Simulation summary

r2SCAN+D3(BJ) gives Pt2Se5Te3Zr2 [P3m1, #156] (-1.2% biaxial strain in the (0001) plane) a volume of 24.7 Å^3/atom.
MEAM (force field) predicts that TiPd2 intermetallic [I4/mmm, #139] (at 20 GPa) has a volume of 13.7 Å^3/atom.
PET-OMat-S (machine-learned potential) gives Fe4Al intermetallic [I4/m, #87] a volume of 12.0 Å^3/atom.
vdW-DF2 gives PtPdAuGa intermetallic [P4mm, #99] a volume of 17.6 Å^3/atom.
HSE06+D3(BJ) gives C18H8N4O2 [P21/c, #14] (at 2 GPa) a volume of 8.9 Å^3/atom. In experiments on C18H8N4O2 (P21/c) at ambient pressure, the volume is 10.16 Å³/atom (296 K, diffraction).
DFT (PBEsol) gives Pd4CuAu [C2/m] a volume of 14.6 Å^3/atom.
r2SCAN+D3(BJ) gives C6H6Br2As2O [P-1, #2] a volume of 14.9 Å^3/atom.
r2SCAN meta-GGA gives scandium iridium oxide (Sc3IrO6) [R-3, #148] (+1% biaxial strain in the (0001) plane) a volume of 11.9 Å^3/atom.